DFT results

Calculations on rhombohedral GaIn5NP4As (R3) with DFT (PBEsol) yield a volume per atom of 23 A^3/atom.

Calculations on orthorhombic AlWSe4 (Cmmm) with SOGGA yield an electronic DOS in a window of about ±0.4 eV centered on the Fermi energy of 0.606 states/eV per atom and a max. Γ phonon freq. (computed cell) of 357.9 cm-1.

Calculations on tetragonal Al3N2P (I-4m2) with DFT (PBEsol) yield a bulk elastic modulus of 146 GPa.

Calculations on thortveitite (scandium disilicate) with DFT (PBEsol) yield a VRH shear modulus G of 72.49 GPa, a Hill Young's modulus E_H of 190.0 GPa, a Poisson's ratio (Voigt–Reuss–Hill average) of 0.311, a longitudinal wave velocity of the polycrystalline aggregate of 8.828 km/s, an aggregate shear-wave velocity V_S of 4.626 km/s and a Debye characteristic temperature from elastic data of 682.5 K. In the lab, it shows a Young's modulus of 229 GPa (beta (type C), ceramic, 300 K, nanoindentation).

With PBEsol+DMFT, we obtain for D022 vanadium trialuminide ([100] axis strained uniaxially by -1.6%) a largest long-lived d-shell local moment in the paramagnetic state of 0.168 μ_B, a largest unscreened (instantaneous) d-shell local moment of 1.840 μ_B and an effective mass enhancement of 1.249.

With SevenNet-l3i5 (machine-learned potential), we obtain for hexagonal AgTi3 (P63/mmc) (remark: doubtful: it relaxed to a cell whose proportions differ from the given one's by over 8%) a max. Γ phonon freq. (computed cell) of 197.2 cm-1 and a mixing energy relative to Ti and Ag in the P63/mmc structure of -22.58 meV per atom.

Calculations on Ti2Ag4Ni2B (I4/mmm) (on the lattice of Ti2Rh4Ni2B) with HISS yield a calculated bandgap of 0.0 eV.

Calculations on Ti3WRu4 (P4/mmm) with PET-OMat-S (machine-learned potential) yield a lowest q = 0 optical phonon frequency ν_opt (minus sign if imaginary) of 76.99 cm-1.

Calculations on TlYTe2 (R3m) with BLYP yield a volume per atom of 38 A^3/atom.

Calculations on hexagonal Zn3Ag2Mg (P6/mmm) with PET-OMAD-S (machine-learned potential) yield an elastic modulus C44 of 33.13 GPa, a Poisson's ratio (Voigt–Reuss–Hill average) of 0.305, a longitudinal wave velocity of the polycrystalline aggregate of 4.326 km/s, an aggregate shear-wave velocity V_S of 2.289 km/s and a Debye characteristic temperature from elastic data of 298.3 K.

With PET-OMAD-S (machine-learned potential), we obtain for Sn5GeSi4C2 (Cm) a VRH shear modulus G of 38.80 GPa, a Hill Young's modulus E_H of 99.07 GPa, a max. Γ phonon freq. (computed cell) of 764.0 cm-1, a Ge3Si2C–Sn3Si2C mixing energy (Imm2 endmembers as reference) of 38.58 meV per atom, a Poisson's ratio (Voigt–Reuss–Hill average) of 0.277 and a longitudinal wave velocity of the polycrystalline aggregate of 4.925 km/s.

With DFT (PBEsol), we obtain for hexagonal Li3Nb4 (P6/mmm) a lowest q = 0 optical phonon frequency ν_opt (minus sign if imaginary) of -119.3 cm-1.

Calculations on hexagonal gallium(II) sulfide ([11-20] axis strained uniaxially by +3%) with SevenNet-0+D3(BJ) (machine-learned potential) yield a lowest q = 0 optical phonon frequency ν_opt (minus sign if imaginary) of 25.78 cm-1.

With DFT (LDA), we obtain for AlB3N3P (R3m) a volume per atom of 8 A^3/atom.

With MACE-MPA-0+D3(BJ) (machine-learned potential), we obtain for monoclinic Mg2Ge2PBiAs2 (C2) a Debye characteristic temperature from elastic data of 190.1 K.

With DFT (r2SCAN), we obtain for rhombohedral Hg2Pb3SSe4 (R3m) a ρ_calc of 6.640 g/cm³, a mean nearest-neighbour (NN) spacing of 2.765 Å, an a of 4.355 Å, a unit-cell parameter c of 62.62 Å and a mean distance d_avg of the 4 nearest atoms from the Pb site of 2.945 Å.